First-principles data

zinc-blende AlAs
functional: r2SCAN meta-GGA
volume: 22.9 Å³/atom
observed: volume 22.67 Å³/atom (diffraction)

cubic CaTa2O6
functional: HSE06 hybrid DFT
volume: 13.1 Å³/atom
observed: CaTa2O6 (Pnma): volume 12.41 Å³/atom (diffraction)